Crystal & Symmetry & Case & Functional & Result & experimental value \\
\hline
ThOF2 & I41/amd & - & r2SCAN+rVV10, harmonic & lowest zone-centre optical mode frequency calculated with r2SCAN (negative if imaginary) 44 cm-1; ω$_{max}$(Γ) (r2SCAN, no LO-TO splitting) 594 cm-1; lowest cell-doubling phonon frequency (r2SCAN, negative if imaginary) 22 cm-1; r2SCAN imaginary soft-mode frequency (most negative value, 0 if none) 0 cm-1; upper limit of the r2SCAN phonon spectrum 594 cm-1; ⟨ω$_{ph}$⟩ (r2SCAN) 273 cm-1 & - \\
barium orthotitanate (Ba$_{2}$TiO$_{4}$) & C2/m & - & r2SCAN, harmonic & lowest zone-centre optical mode frequency calculated with r2SCAN (negative if imaginary) 54 cm-1; ω$_{max}$(Γ) (r2SCAN, no LO-TO splitting) 759 cm-1; lowest cell-doubling phonon frequency (r2SCAN, negative if imaginary) 26 cm-1; r2SCAN imaginary soft-mode frequency (most negative value, 0 if none) 0 cm-1; upper limit of the r2SCAN phonon spectrum 786 cm-1; ⟨ω$_{ph}$⟩ (r2SCAN) 290 cm-1 & - \\
indium selenoiodide (InSeI) & R3m & - & r2SCAN+rVV10, harmonic & lowest zone-centre optical mode frequency calculated with r2SCAN (negative if imaginary) 20 cm-1; ω$_{max}$(Γ) (r2SCAN, no LO-TO splitting) 224 cm-1; lowest cell-doubling phonon frequency (r2SCAN, negative if imaginary) 15 cm-1; r2SCAN imaginary soft-mode frequency (most negative value, 0 if none) 0 cm-1; upper limit of the r2SCAN phonon spectrum 236 cm-1; ⟨ω$_{ph}$⟩ (r2SCAN) 112 cm-1 & - \\
RbPaS3 & Pm-3m & element: Rb & r2SCAN+rVV10, harmonic & lowest zone-centre optical mode frequency calculated with r2SCAN (negative if imaginary) 62 cm-1; ω$_{max}$(Γ) (r2SCAN, no LO-TO splitting) 291 cm-1; lowest cell-doubling phonon frequency (r2SCAN, negative if imaginary) -30 cm-1; r2SCAN imaginary soft-mode frequency (most negative value, 0 if none) -30 cm-1; upper limit of the r2SCAN phonon spectrum 443 cm-1; frequency of the octahedral tilting phonon from r2SCAN (imaginary values given as negative) -30 cm-1 & - \\
gallium selenide (GaSe) & C2/m & - & r2SCAN+rVV10, harmonic & lowest zone-centre optical mode frequency calculated with r2SCAN (negative if imaginary) 54 cm-1; ω$_{max}$(Γ) (r2SCAN, no LO-TO splitting) 313 cm-1; lowest cell-doubling phonon frequency (r2SCAN, negative if imaginary) 5 cm-1; r2SCAN imaginary soft-mode frequency (most negative value, 0 if none) 0 cm-1; upper limit of the r2SCAN phonon spectrum 314 cm-1; ⟨ω$_{ph}$⟩ (r2SCAN) 162 cm-1 & GaSe (epsilon (2H) layered polytype, P-6m2): highest zone-centre phonon 307.1 cm⁻¹ (294 K, Raman scattering) \\
Ba$_{3}$Hf$_{2}$O$_{7}$ & I4/mmm & - & r2SCAN, harmonic & lowest zone-centre optical mode frequency calculated with r2SCAN (negative if imaginary) 64 cm-1; ω$_{max}$(Γ) (r2SCAN, no LO-TO splitting) 673 cm-1; lowest cell-doubling phonon frequency (r2SCAN, negative if imaginary) 33 cm-1; r2SCAN imaginary soft-mode frequency (most negative value, 0 if none) 0 cm-1; upper limit of the r2SCAN phonon spectrum 798 cm-1; ⟨ω$_{ph}$⟩ (r2SCAN) 264 cm-1 & - \\
CsCuWSe$_{4}$ & I-4 & element: Cs & r2SCAN+rVV10, harmonic & lowest zone-centre optical mode frequency calculated with r2SCAN (negative if imaginary) 49 cm-1; ω$_{max}$(Γ) (r2SCAN, no LO-TO splitting) 306 cm-1; lowest cell-doubling phonon frequency (r2SCAN, negative if imaginary) 27 cm-1; r2SCAN imaginary soft-mode frequency (most negative value, 0 if none) 0 cm-1; upper limit of the r2SCAN phonon spectrum 317 cm-1; ⟨ω$_{ph}$⟩ (r2SCAN) 138 cm-1 & - \\
Cs$_{2}$P$_{4}$S$_{11}$ & C2 & - & r2SCAN+rVV10, harmonic & lowest zone-centre optical mode frequency calculated with r2SCAN (negative if imaginary) 37 cm-1; ω$_{max}$(Γ) (r2SCAN, no LO-TO splitting) 709 cm-1; lowest cell-doubling phonon frequency (r2SCAN, negative if imaginary) 22 cm-1; r2SCAN imaginary soft-mode frequency (most negative value, 0 if none) 0 cm-1; upper limit of the r2SCAN phonon spectrum 715 cm-1; ⟨ω$_{ph}$⟩ (r2SCAN) 254 cm-1 & - \\